Gd2CoGa8 (P4/mmm): theory against experiment

Lattice constant a
- calculated, PBE+U: 4.273 Å
- lab: 4.259 Å (Ho2CoGa8 type)
- lab: 4.265 Å (tetragonal Ho2CoGa8 type, powder XRD)

Lattice constant c
- calculated, PBE+U: 11.21 Å
- lab: 11.11 Å (Ho2CoGa8 type)
- lab: 11.099 Å (tetragonal Ho2CoGa8 type, powder XRD)